{"formula": "B2NSb", "sg": "R3m", "xc": "PBEsol", "density of states within about 0.2 eV of the Fermi level [states/eV per atom]": 0.149}
{"formula": "V3Mo2", "sg": "I4/mmm", "xc": "r²SCAN", "density of states within about 0.2 eV of the Fermi level [states/eV per atom]": 0.987, "Drude plasma energy (mean over directions) [eV]": 6.896, "Drude plasma energy (in the basal plane) [eV]": 7.292, "Drude plasma energy (along c) [eV]": 6.026, "resistivity times mean free path, ρλ (mean over directions) [10⁻¹⁶ Ω m²]": 5.915, "resistivity times mean free path, ρλ (in the basal plane) [10⁻¹⁶ Ω m²]": 5.266}
{"formula": "Ni2STe", "sg": "P-4m2", "case": "on the lattice of Cu2STe", "xc": "HSE06", "density of states within about 0.2 eV of the Fermi level [states/eV per atom]": 0.936, "mean Fermi velocity [10⁵ m/s]": 4.239}
{"formula": "Y4In2O", "sg": "I4/mmm", "xc": "OFR2", "remark": "doubtful: the average over energy may be far from the value at the Fermi level itself, and can even change the other way", "density of states within about 0.2 eV of the Fermi level [states/eV per atom]": 0.397}
{"formula": "CuPtAgAl", "sg": "F-43m", "xc": "TM", "density of states within about 0.2 eV of the Fermi level [states/eV per atom]": 0.310, "mean Fermi velocity [10⁵ m/s]": 10.83}
{"formula": "InB3As2Sb2", "sg": "P-4m2", "xc": "AM05", "density of states within about 0.2 eV of the Fermi level [states/eV per atom]": 0.041}
{"formula": "Ni6GeAs", "sg": "P4/mmm", "xc": "r²SCAN", "density of states within about 0.2 eV of the Fermi level [states/eV per atom]": 0.608}
{"formula": "Zn7Rh", "sg": "Fm-3m", "xc": "MS2", "remark": "doubtful", "density of states within about 0.2 eV of the Fermi level [states/eV per atom]": 0.314}
{"formula": "CoN", "sg": "F-43m", "case": "at 12 GPa", "xc": "rSCAN", "density of states within about 0.2 eV of the Fermi level [states/eV per atom]": 0.685, "mean Fermi velocity [10⁵ m/s]": 5.163}
{"formula": "La2MnCoSi6", "sg": "Amm2", "xc": "PBEsol", "density of states within about 0.2 eV of the Fermi level [states/eV per atom]": 0.431}
{"formula": "GaAsSiO", "sg": "P4/nmm", "xc": "MS-PBEl", "density of states within about 0.2 eV of the Fermi level [states/eV per atom]": 0.276}
{"formula": "VTaGe4", "sg": "C2/m", "case": "20 GPa", "xc": "TM", "remark": "doubtful: the cell isn't fully relaxed", "density of states within about 0.2 eV of the Fermi level [states/eV per atom]": 0.301}
{"formula": "WMoVCrC2", "sg": "P4mm", "xc": "HSEsol", "density of states within about 0.2 eV of the Fermi level [states/eV per atom]": 0.328, "shear modulus (Hill average) [GPa]": 202.8, "Young's modulus (Hill average) [GPa]": 510.3, "elastic constant C11 [GPa]": 645.4, "elastic constant C12 [GPa]": 229.4, "elastic constant C13 [GPa]": 207.8}
{"formula": "MgZr3", "sg": "I4/mmm", "xc": "PBEsol", "remark": "doubtful: the average over energy may be far from the value at the Fermi level itself, and can even change the other way", "density of states within about 0.2 eV of the Fermi level [states/eV per atom]": 0.773}
{"formula": "YAlSi", "sg": "P-6m2", "xc": "PBEsol", "density of states within about 0.2 eV of the Fermi level [states/eV per atom]": 0.154, "mean Fermi velocity [10⁵ m/s]": 4.597, "Drude plasma energy (mean over directions) [eV]": 2.129, "resistivity times mean free path, ρλ (mean over directions) [10⁻¹⁶ Ω m²]": 61.82, "resistivity times mean free path, ρλ (in the basal plane) [10⁻¹⁶ Ω m²]": 62.83}
{"formula": "Mg3Pd4In2", "sg": "P-3m1", "case": "on the lattice of Mg3Pd4Al2", "xc": "HSE06", "density of states within about 0.2 eV of the Fermi level [states/eV per atom]": 0.275}
{"formula": "anti-CdI2-type Ti2O", "sg": "P-3m1", "case": "-2% uniaxial strain along [1-100]", "xc": "r²SCAN", "density of states within about 0.2 eV of the Fermi level [states/eV per atom]": 0.332, "mean Fermi velocity [10⁵ m/s]": 4.144, "energy relative to the unstrained cell [meV/atom]": 4.582, "uniaxial stress, positive in tension [GPa]": -5.941}
{"formula": "MoSi2", "sg": "P4/mmm", "case": "at the lattice parameters of MoAl2", "xc": "PBEsol", "density of states within about 0.2 eV of the Fermi level [states/eV per atom]": 0.617, "Drude plasma energy (mean over directions) [eV]": 7.275, "Drude plasma energy (in the basal plane) [eV]": 7.439, "Drude plasma energy (along c) [eV]": 6.936, "resistivity times mean free path, ρλ (mean over directions) [10⁻¹⁶ Ω m²]": 7.478, "resistivity times mean free path, ρλ (in the basal plane) [10⁻¹⁶ Ω m²]": 7.252}
{"formula": "V3Fe", "sg": "Pm-3n", "xc": "r²SCAN", "density of states within about 0.2 eV of the Fermi level [states/eV per atom]": 0.760}
{"formula": "HfNi6Sn", "sg": "P-6m2", "xc": "r²SCAN", "density of states within about 0.2 eV of the Fermi level [states/eV per atom]": 0.446}
{"formula": "ordered PtS1.5Te0.5", "sg": "P3m1", "case": "(0001) in-plane biaxial strain of +3%", "xc": "rVV10", "density of states within about 0.2 eV of the Fermi level [states/eV per atom]": 0.305, "energy relative to the unstrained cell [meV/atom]": 17.46, "mean in-plane stress, positive in tension [GPa]": 4.514}
{"formula": "Zr3AlC", "sg": "Pm-3m", "case": "at the lattice parameters of Ti3AlC", "xc": "LDA", "density of states within about 0.2 eV of the Fermi level [states/eV per atom]": 0.315}
{"formula": "In", "sg": "I4/mmm", "case": "under uniaxial strain of +1.6% in the [110] direction", "xc": "optB86b-vdW", "density of states within about 0.2 eV of the Fermi level [states/eV per atom]": 0.434, "mean Fermi velocity [10⁵ m/s]": 15.24, "Drude plasma energy (mean over directions) [eV]": 10.15, "resistivity times mean free path, ρλ (mean over directions) [10⁻¹⁶ Ω m²]": 7.633, "lab value": "unstrained In (I4/mmm): plasma energy = 10.9 eV (unrestricted Drude plus two-Lorentz fit)"}
{"formula": "LaScNi2Al4", "sg": "Amm2", "xc": "HSE06", "density of states within about 0.2 eV of the Fermi level [states/eV per atom]": 0.474}
{"formula": "MoSi2-type Ti2Pd", "case": "(110) in-plane biaxial strain of +0.75%", "xc": "r²SCAN+rVV10", "density of states within about 0.2 eV of the Fermi level [states/eV per atom]": 0.591, "mean Fermi velocity [10⁵ m/s]": 4.414}
{"formula": "CoAl", "sg": "P4/mmm", "xc": "PBEsol", "density of states within about 0.2 eV of the Fermi level [states/eV per atom]": 0.470, "mean Fermi velocity [10⁵ m/s]": 2.933, "Drude plasma energy (mean over directions) [eV]": 4.029, "resistivity times mean free path, ρλ (mean over directions) [10⁻¹⁶ Ω m²]": 17.06, "Drude plasma energy (in the basal plane) [eV]": 4.018, "resistivity times mean free path, ρλ (in the basal plane) [10⁻¹⁶ Ω m²]": 17.22}
{"formula": "D022 NbAl3", "case": "(110) in-plane biaxial strain of -1.6%", "xc": "r²SCAN+D3(BJ)", "density of states within about 0.2 eV of the Fermi level [states/eV per atom]": 0.139, "energy relative to the unstrained cell [meV/atom]": 9.527, "mean in-plane stress, positive in tension [GPa]": -6.335}
{"formula": "HfAuAl", "sg": "P-6m2", "xc": "PBEsol", "density of states within about 0.2 eV of the Fermi level [states/eV per atom]": 0.515, "mean Fermi velocity [10⁵ m/s]": 4.845, "shear modulus (Hill average) [GPa]": 72.33, "Young's modulus (Hill average) [GPa]": 186.2, "elastic constant C11 [GPa]": 266.3, "elastic constant C12 [GPa]": 111.7}
{"formula": "TaPd2P2", "sg": "P-3m1", "case": "at the lattice parameters of ZrPd2P2", "xc": "r²SCAN", "density of states within about 0.2 eV of the Fermi level [states/eV per atom]": 0.495, "Drude plasma energy (mean over directions) [eV]": 4.761, "Drude plasma energy (in the basal plane) [eV]": 4.606, "Drude plasma energy (along c) [eV]": 5.056, "resistivity times mean free path, ρλ (mean over directions) [10⁻¹⁶ Ω m²]": 12.43, "resistivity times mean free path, ρλ (in the basal plane) [10⁻¹⁶ Ω m²]": 13.05}
{"formula": "AlPt", "sg": "P4/mmm", "xc": "r²SCAN-L", "density of states within about 0.2 eV of the Fermi level [states/eV per atom]": 0.331}
{"formula": "Nb4WC2N3", "sg": "P-6m2", "xc": "mBEEF", "density of states within about 0.2 eV of the Fermi level [states/eV per atom]": 0.340}
{"formula": "AgSn2Te3", "sg": "Immm", "case": "under uniaxial strain of +3% in the [010] direction", "xc": "HSE03", "density of states within about 0.2 eV of the Fermi level [states/eV per atom]": 0.373, "energy relative to the unstrained cell [meV/atom]": 6.169, "uniaxial stress, positive in tension [GPa]": 2.214}